Computed values

A neutral Mg vacancy (VMg) in ordered Mg0.5Zn0.5O (No. 186) (supercell of 32 atoms) was studied in HSE06, where its calculated widest band gap in the vicinity of the Fermi level equals 2.023 eV, its calculated gap between the highest occupied and lowest unoccupied levels equals 0.690 eV, its total magnetization of the cell equals 2 μ_B and its largest atomic spin magnetic moment equals 0.575 μ_B. In experiments on Mg0.5Zn0.5O (alloy), the band gap is 4.5 eV (film, metastable solid solution).
Ca2SnO4 (No. 139) was studied in HSE06, where its cell volume per atom equals 13.7 Å³ per atom. Experimentally, Ca2SnO4 (Pbam) has a volume of 13.02 Å³/atom (diffraction).
ZrV2Ga4 (No. 139) was studied in r2SCAN-L, where its cell volume per atom equals 15.3 Å³ per atom.
Within PBEsol, neutral antisite La on the Sr sublattice (LaSr) in SrLa2Ag (No. 99) (32-atom cell, μi = μi(pure element)) is found to have an E_f of 0.08 eV.
Within PBEsol, the (010) surface of CuIn2Se3Cl (Cm) (4.1 Å film) is found to have an ionization potential of 5.40 eV.
Within PBEsol, Sc6MoAs2 (No. 189) is found to have an electronic density of states near the Fermi level (within about 0.4 eV) of 0.796 states/eV per atom.
Within HSE06, the (110) surface of V2Ir3Zn (P4/mmm) (7.9 Å film) (remark: doubtful: it includes the strain energy of another functional's geometry) is found to have a γ_surf of 2.82 J m⁻².
Ra2ZrO4 (No. 139) was studied in TASK (remark: doubtful), where its electron effective mass equals 0.60 m₀.